Calculations on CaAl2O4 in P63 with DFT-r2SCAN yield a volume per atom of 13 Å^3/atom. When CaAl2O4 (P21/c) is measured, the volume is 12.73 Å³/atom (diffraction).
Calculations on BaI2 in Pnnm with DFT-HSE06 yield a volume per atom of 55 Å^3/atom. Experiment gives BaI2 (Pnma) a volume of 42.18 Å³/atom (diffraction).